First-principles data

Compound, Symmetry, Case, Functional, Remark, Result, experiment
cadmium diarsenide (CdAs2), I4122, uniaxial strain ∥ [001]: -1.6%, PBEsol, -, atomic volume 24.5 Å³/atom, -
Sc2ZnIn, P4/mmm, -, SCAN+rVV10, -, calculated band gap 0.00 eV, -
Ti2AuAgAl2, P-6m2, -, HSE06, -, calculated band gap 0.00 eV, -
GaPOTeSe2, P1, -, PBEsol, -, min. optical phonon freq. at Γ (imag. as negative) 44.86 1/cm; average high-frequency dielectric constant 7.813; long-wavelength refractive index n_∞ averaged over polarisation directions 2.795, -
Rb3Sc2AlSb3H3, R3, -, PET-OMat-S (machine-learned potential), -, E_form -0.41 eV per atom, -
SrMgPt2Ga4, Amm2, -, PET-OMat-S (machine-learned potential), -, incompressibility 63 GPa, -
SrIrZn, P-6m2, -, PET-OMat-S (machine-learned potential), -, E_form -0.22 eV per atom, -
Sc2Co2MnFeGe4, C222, -, PBEsol, not the ground state, incompressibility 144 GPa, -
BaCd2, Fd-3m, -, HSE06, -, calculated band gap 0.00 eV, -
TiWNbC3, P3m1, -, HISS, without LO-TO splitting, highest phonon wavenumber at q = 0 (without LO–TO splitting) 703 1/cm, -
La2Mn2O3Se2, I4/mmm, -, PBEsol+DMFT, -, calculated band gap 3.17 eV, "optical gap = 1.38 eV (powder, absorption onset)"
Ba2CoO3, Immm, -, PBEsol, doubtful, largest local spin magnetic moment μ_spin 1.349 μ_B, -
Ti4MoWC4, Pm, under biaxial strain of -0.75% in the (001) plane, HSE06, -, atomic volume 11.3 Å³/atom, -
Rb4BiAsSb4, Fmm2, -, HSE06, -, E_form -0.37 eV per atom, -
aluminum nitride (AlN), P42/mnm, under biaxial strain of -2% in the (110) plane, HSE06, -, calculated direct band gap 5.468 eV, "AlN (F-43m): smallest direct gap = 5.93 eV (film, spectroscopic ellipsometry)"
K2PbSnSb2, P3m1, -, LDA, doubtful: the gap is so narrow that the bands may be inverted, hole effective mass m_h* harmonically averaged over directions 0.226 mₑ, -
tetragonal strontium magnesium molybdate, -, -, HSE12, -, calculated band gap 4.07 eV, "band gap = 2.7 eV (powder, diffuse reflectance)"
Ba3MgC4N8, R-3m, -, TM, -, hole effective mass m_h* harmonically averaged over directions 1.147 mₑ, -
NbW3, Immm, -, LDA, doubtful, Fermi-surface average of v_F 7.993 10⁵ m/s, -
BaPdSb, P-6m2, -, PBEsol, -, incompressibility 58 GPa, -
IrSnSe4, C2/m, -, vdW-DF3-opt2, -, calculated band gap 0.00 eV, -
ZrCu2Zn, Fm-3m, -, HSEsol, -, atomic volume 14.4 Å³/atom, volume = 14.75 Å³/atom (diffraction)
MgSc2Pd3, P4/mmm, -, HSE06, doubtful, density of states N(E) averaged over approximately E_F ± 0.2 eV 0.439 states/eV per atom, -
Cs2Li4Br3Cl3, I222, -, LDA, -, mixing energy relative to CsLi2Br3 and CsLi2Cl3 in the P-4m2 structure 4.116 meV/atom, -